Calculated properties

Compound, Symmetry, Case, observed, Theory, Remark, Result
Hf7ZrC2N2, Pmm2, -, -, BEEF-vdW, -, atomic volume 16.1 Å^3/atom
S2As2O9, P21/c, -, -, HSE06+D3(BJ), -, calculated band-gap energy 6.01 eV
Sn2SeTe, -, atomically thin sheet, -, DFT (r2SCAN), -, hole effective mass m_h* harmonically averaged over directions 0.089 m0
TiRuSi, Pnma, -2% uniaxial strain along [010], -, hybrid DFT (HSE06), -, calculated band-gap energy 0.00 eV
Y3Sc3AsTe5, Cm, -, -, r²SCAN+rVV10, -, atomic volume 26.5 Å^3/atom
C12H14MnN4O14, P-1, -, -, rVV10, -, net magnetic moment μ 0.11 μ_B/atom
AuGa, P21/m, on the lattice of AuAl, -, hybrid DFT (HSE06), -, DOS near E_F (about ±0.2 eV) 0.226 states/eV per atom
WCoCu4, F-43m, -, -, DFT-PBEsol, -, DOS near E_F (about ±0.2 eV) 0.546 states/eV per atom; spin polarization near the Fermi level -2.32 %; maximum spin magnetic moment on a single atom 0.909 Bohr magnetons
NbRhCu4, F-43m, -, -, DFT-PBEsol, -, E_f -0.13 eV atom⁻¹
CeRu2As2, I4/mmm, -, -, PET-OMat-S (machine-learned potential), -, second-order elastic constant C44 46.86 GPa; Poisson's ratio (Hill) 0.281; longitudinal sound velocity v_l (polycrystalline) 4.455 km/s; polycrystalline transverse sound velocity 2.457 km/s; elastic-constant Debye temperature T_D 309.2 K
Co5PtNi2, I4/mmm, -, -, PET-OMat-S (machine-learned potential), -, lowest optical phonon frequency at Γ (imaginary shown as negative) 114.1 cm^-1
MnCo2Pd9, P4/mmm, -, -, TM, -, calculated band-gap energy 0.00 eV
TiIr, P4/mmm, +1.6% uniaxial strain parallel to [110], unstrained TiIr (P4/mmm): volume = 14.74 Å³/atom (diffraction), SevenNet-0 (machine-learned potential), -, atomic volume 15.2 Å^3/atom
Ge2Bi2Se5, -, sheet, -, GW (G0W0@PBEsol), -, calculated band-gap energy 0.90 eV
Re3S5Se, P3m1, -, -, r²SCAN+D3(BJ), -, cell parameter a 3.297 Å; cell length c 17.74 Å; volumetric mass density 7.931 g/cm^3; mean distance to the closest neighbouring atom 2.398 Å
Fe2Pt3Pd2, C2/m, -, -, MACE-MPA-0 (machine-learned potential), without LO-TO splitting, highest phonon wavenumber at q = 0 (without LO–TO splitting) 205 cm^-1
ZrPt7, I4/mmm, -, -, DFT (r2SCAN), -, E_f -0.58 eV atom⁻¹
HfMnAu6, C2/m, "+3.6% [010] uniaxial strain, lateral dimensions fixed", -, DFT-PBEsol, -, DOS near E_F (about ±0.2 eV) 0.418 states/eV per atom; spin polarization near the Fermi level -12.15 %; maximum spin magnetic moment on a single atom 4.173 Bohr magnetons; strain energy 12.64 meV per atom; σ_uniaxial (tensile > 0) 6.331 GPa
Cs6OS2, P-3m1, at 0.5 GPa, -, WC, -, calculated lowest direct band-gap energy E_dir 2.543 eV
UCo6Ge6, P6/mmm, +1.6% uniaxial strain parallel to [11-20], -, DFT-PBEsol, -, average transverse strain -0.362 %
As4Te3, R-3m, -, -, DFT-PBEsol, -, atomic volume 24.9 Å^3/atom
Ti2ZnN, P63/mmc, -1% biaxial strain in the (0001) plane, -, DFT (r2SCAN), -, strain perpendicular to the (0001) plane 0.710 %
Ni3AuAl2, P6/mmm, -, -, EV93, -, DOS near E_F (about ±0.2 eV) 0.680 states/eV per atom
Pb6S5Se, C2/m, -, -, DFT (r2SCAN), -, E_f -0.67 eV atom⁻¹